Na2TiSi4O11·2H2O (P21/c): calculated and measured properties

Volume. Calculations give 11.09 Å³/atom with r2SCAN. In the lab it is 11.09 Å³/atom (diffraction).